Calculated properties

| Formula | Symmetry | System | Functional | Remark | Result | experiment |
|---|---|---|---|---|---|---|
| tetragonal thorium oxytelluride | P4/nmm | T = 300 K | r²SCAN+rVV10 | - | lattice thermal conductivity (a) 6.8 W/(m K); lattice thermal conductivity (b) 6.8 W/(m K); lattice thermal conductivity (c) 2.4 W/(m K) | - |
| NbO2 | C2/m | at 300 K | r²SCAN | - | lattice thermal conductivity 11 W/(m K); isotopically pure lattice thermal conductivity 11 W/(m K); lattice thermal conductivity in 100 nm grains 6.5 W/(m K); lattice thermal diffusivity 4.7 mm²/s; isochoric heat capacity 2.34 MJ/(m³ K); heat capacity weighted anharmonic linewidth percent of frequency 1.2 | NbO2 (I41/a): thermal conductivity = 3 W/(m K) (film, 68 nm, in the basal plane, 295 K, time-domain thermoreflectance) |
| monoclinic MnCa5O6 | C2/m | T = 300 K | r²SCAN+U | - | lattice thermal conductivity (a) 4.6 W/(m K); lattice thermal conductivity (b) 6.4 W/(m K); lattice thermal conductivity (c) 5.1 W/(m K) | - |
| BaBi2O4 | C2/m | at 300 K | r²SCAN+rVV10 | - | lattice thermal conductivity (a) 0.94 W/(m K); lattice thermal conductivity (b) 5.1 W/(m K); lattice thermal conductivity (c) 1.3 W/(m K) | - |
| rhombohedral molybdenum trifluoride | R-3c | T = 600 K | r²SCAN+U | - | lattice thermal conductivity (a) 3.5 W/(m K); lattice thermal conductivity (b) 3.5 W/(m K); lattice thermal conductivity (c) 6.0 W/(m K) | - |
| monoclinic Ta2MnZn2O8 | C2/c | T = 600 K | r²SCAN+U | - | lattice thermal conductivity (a) 1.9 W/(m K); lattice thermal conductivity (b) 2.1 W/(m K); lattice thermal conductivity (c) 2.9 W/(m K) | - |
| Cu2ZnIn2S5 | Cm | at 300 K | r²SCAN | - | lattice thermal conductivity 8.2 W/(m K); isotopically pure lattice thermal conductivity 8.2 W/(m K); lattice thermal conductivity in 100 nm grains 3.4 W/(m K); lattice thermal diffusivity 4.5 mm²/s; isochoric heat capacity 1.81 MJ/(m³ K); heat capacity weighted anharmonic linewidth percent of frequency 2.1 | - |
| orthorhombic TaFeBa4O8 | Cmmm | T = 300 K | r²SCAN+U | - | lattice thermal conductivity 4.5 W/(m K); isotopically pure lattice thermal conductivity 4.5 W/(m K); lattice thermal conductivity in 100 nm grains 3.0 W/(m K); lattice thermal diffusivity 2.0 mm²/s; isochoric heat capacity 2.22 MJ/(m³ K); heat capacity weighted anharmonic linewidth percent of frequency 2.6 | - |
| SrCa3Se4 | P4/mmm | at 600 K | r²SCAN+rVV10 | - | lattice thermal conductivity (a) 5.6 W/(m K); lattice thermal conductivity (b) 5.6 W/(m K); lattice thermal conductivity (c) 3.9 W/(m K) | - |
| rhombohedral IrMnS3 | R-3 | T = 300 K | r²SCAN | metallic, and in good metals electrons carry most of the heat; the lattice part leaves out scattering by electrons, so may be too high | lattice thermal conductivity (a) 7.9 W/(m K); lattice thermal conductivity (b) 7.9 W/(m K); lattice thermal conductivity (c) 4.7 W/(m K) | - |
| tetragonal CrGeNbO6 | P42nm | T = 300 K | r²SCAN+U | - | lattice thermal conductivity 14 W/(m K); isotopically pure lattice thermal conductivity 14 W/(m K); lattice thermal conductivity in 100 nm grains 8.5 W/(m K); lattice thermal diffusivity 4.8 mm²/s; isochoric heat capacity 2.87 MJ/(m³ K); heat capacity weighted anharmonic linewidth percent of frequency 1.4 | - |
| orthorhombic calcium zirconium sulfide | Pnma | T = 600 K | r²SCAN | - | lattice thermal conductivity 1.4 W/(m K); isotopically pure lattice thermal conductivity 1.4 W/(m K); lattice thermal conductivity in 100 nm grains 1.3 W/(m K); lattice thermal diffusivity 0.74 mm²/s; isochoric heat capacity 1.94 MJ/(m³ K); heat capacity weighted anharmonic linewidth percent of frequency 4.7 | - |
| hexagonal yttrium phosphate | - | T = 300 K | r²SCAN | - | lattice thermal conductivity 3.7 W/(m K); isotopically pure lattice thermal conductivity 3.7 W/(m K); lattice thermal conductivity in 100 nm grains 3.0 W/(m K); lattice thermal diffusivity 1.9 mm²/s; isochoric heat capacity 1.95 MJ/(m³ K); heat capacity weighted anharmonic linewidth percent of frequency 2.0 | YPO4 (I41/amd): thermal conductivity = 12.02 W/(m K) (polycrystal, 98% dense, 293 K, from thermal diffusivity and specific heat) |
| monoclinic NbSrF7 | P21/m | T = 300 K | r²SCAN | - | lattice thermal conductivity (a) 1.2 W/(m K); lattice thermal conductivity (b) 1.2 W/(m K); lattice thermal conductivity (c) 1.2 W/(m K) | - |
| monoclinic AuAsO4 | C2/c | T = 600 K | r²SCAN | - | lattice thermal conductivity 3.8 W/(m K); isotopically pure lattice thermal conductivity 3.8 W/(m K); lattice thermal conductivity in 100 nm grains 2.9 W/(m K); lattice thermal diffusivity 1.6 mm²/s; isochoric heat capacity 2.44 MJ/(m³ K); heat capacity weighted anharmonic linewidth percent of frequency 3.9 | - |
| rhombohedral tricalcium tungstate | R-3 | T = 300 K | r²SCAN | - | lattice thermal conductivity 6.5 W/(m K); isotopically pure lattice thermal conductivity 6.6 W/(m K); lattice thermal conductivity in 100 nm grains 4.0 W/(m K); lattice thermal diffusivity 2.8 mm²/s; isochoric heat capacity 2.33 MJ/(m³ K); heat capacity weighted anharmonic linewidth percent of frequency 1.8 | - |
| monoclinic AlTeO3F | P21/c | T = 300 K | r²SCAN | - | lattice thermal conductivity (a) 8.6 W/(m K); lattice thermal conductivity (b) 9.2 W/(m K); lattice thermal conductivity (c) 9.2 W/(m K) | - |
| fcc rhodium | - | T = 600 K | r²SCAN | metallic, and in good metals electrons carry most of the heat; by r2SCAN, their part is 160 W/(m K) at 300 K; the lattice part leaves out scattering by electrons, so may be too high | lattice thermal conductivity 18 W/(m K); isotopically pure lattice thermal conductivity 18 W/(m K); lattice thermal conductivity in 100 nm grains 14 W/(m K); lattice thermal diffusivity 5.9 mm²/s; isochoric heat capacity 2.97 MJ/(m³ K); heat capacity weighted anharmonic linewidth percent of frequency 0.92 | - |
| Ca3BCNCl2 | Pnma | at 300 K | r²SCAN | - | lattice thermal conductivity 3.2 W/(m K); isotopically pure lattice thermal conductivity 3.3 W/(m K); lattice thermal conductivity in 100 nm grains 2.7 W/(m K); lattice thermal diffusivity 1.8 mm²/s; isochoric heat capacity 1.80 MJ/(m³ K); heat capacity weighted anharmonic linewidth percent of frequency 1.6 | - |
| monoclinic In2TeSe2 | C2/m | T = 300 K | r²SCAN+rVV10 | - | lattice thermal conductivity 1.3 W/(m K); isotopically pure lattice thermal conductivity 1.3 W/(m K); lattice thermal conductivity in 100 nm grains 1.1 W/(m K); lattice thermal diffusivity 0.93 mm²/s; isochoric heat capacity 1.37 MJ/(m³ K); heat capacity weighted anharmonic linewidth percent of frequency 4.3 | - |
| triclinic BaGeB2Se6 | P1 | T = 300 K | r²SCAN | - | lattice thermal conductivity 1.9 W/(m K); isotopically pure lattice thermal conductivity 2.0 W/(m K); lattice thermal conductivity in 100 nm grains 1.3 W/(m K); lattice thermal diffusivity 1.2 mm²/s; isochoric heat capacity 1.55 MJ/(m³ K); heat capacity weighted anharmonic linewidth percent of frequency 1.3 | - |
| orthorhombic Al2Ba3F12 | Pnnm | T = 300 K | r²SCAN | - | lattice thermal conductivity 0.94 W/(m K); isotopically pure lattice thermal conductivity 0.94 W/(m K); lattice thermal conductivity in 100 nm grains 0.88 W/(m K); lattice thermal diffusivity 0.38 mm²/s; isochoric heat capacity 2.46 MJ/(m³ K); heat capacity weighted anharmonic linewidth percent of frequency 4.9 | - |
| tetragonal ZrHfON2 | I4mm | T = 300 K | r²SCAN | - | lattice thermal conductivity (a) 25 W/(m K); lattice thermal conductivity (b) 25 W/(m K); lattice thermal conductivity (c) 13 W/(m K) | - |
| iron metagermanate clinopyroxene | C2/c | T = 300 K | r²SCAN+U | - | lattice thermal conductivity (a) 6.5 W/(m K); lattice thermal conductivity (b) 6.2 W/(m K); lattice thermal conductivity (c) 8.9 W/(m K) | - |
| monoclinic Sr2GeTe2S2 | P21/m | T = 300 K | r²SCAN+rVV10 | - | lattice thermal conductivity (a) 0.68 W/(m K); lattice thermal conductivity (b) 0.59 W/(m K); lattice thermal conductivity (c) 0.76 W/(m K) | - |
| orthorhombic Ga4BaO7 | Pmn21 | T = 300 K | r²SCAN | - | lattice thermal conductivity 1.4 W/(m K); isotopically pure lattice thermal conductivity 1.4 W/(m K); lattice thermal conductivity in 100 nm grains 1.3 W/(m K); lattice thermal diffusivity 0.64 mm²/s; isochoric heat capacity 2.20 MJ/(m³ K); heat capacity weighted anharmonic linewidth percent of frequency 3.0 | - |
| LiAg3O2 | Ibam | at 300 K | r²SCAN | - | lattice thermal conductivity 2.5 W/(m K); isotopically pure lattice thermal conductivity 2.5 W/(m K); lattice thermal conductivity in 100 nm grains 2.2 W/(m K); lattice thermal diffusivity 0.98 mm²/s; isochoric heat capacity 2.56 MJ/(m³ K); heat capacity weighted anharmonic linewidth percent of frequency 3.9 | - |
| tetragonal PdLa2BaO5 | P4/mbm | T = 300 K | r²SCAN | - | lattice thermal conductivity 2.6 W/(m K); isotopically pure lattice thermal conductivity 2.6 W/(m K); lattice thermal conductivity in 100 nm grains 2.2 W/(m K); lattice thermal diffusivity 1.1 mm²/s; isochoric heat capacity 2.27 MJ/(m³ K); heat capacity weighted anharmonic linewidth percent of frequency 3.0 | - |
| MnV3S8 | P63mc | at 600 K | r²SCAN | - | lattice thermal conductivity 2.0 W/(m K); isotopically pure lattice thermal conductivity 2.0 W/(m K); lattice thermal conductivity in 100 nm grains 1.5 W/(m K); lattice thermal diffusivity 0.90 mm²/s; isochoric heat capacity 2.21 MJ/(m³ K); heat capacity weighted anharmonic linewidth percent of frequency 4.7 | - |
| tetragonal BiMgSrF | P4/nmm | T = 600 K | r²SCAN+rVV10 | - | lattice thermal conductivity 1.4 W/(m K); isotopically pure lattice thermal conductivity 1.4 W/(m K); lattice thermal conductivity in 100 nm grains 1.2 W/(m K); lattice thermal diffusivity 0.81 mm²/s; isochoric heat capacity 1.70 MJ/(m³ K); heat capacity weighted anharmonic linewidth percent of frequency 5.8 | - |
| Ba2CaBi2 | Cmc21 | at 600 K | r²SCAN+rVV10 | - | lattice thermal conductivity (a) 0.64 W/(m K); lattice thermal conductivity (b) 0.46 W/(m K); lattice thermal conductivity (c) 0.51 W/(m K) | - |
| rhombohedral PdNiO3 | R-3 | T = 300 K | r²SCAN+U | - | lattice thermal conductivity 25 W/(m K); isotopically pure lattice thermal conductivity 26 W/(m K); lattice thermal conductivity in 100 nm grains 12 W/(m K); lattice thermal diffusivity 8.5 mm²/s; isochoric heat capacity 2.98 MJ/(m³ K); heat capacity weighted anharmonic linewidth percent of frequency 0.80 | - |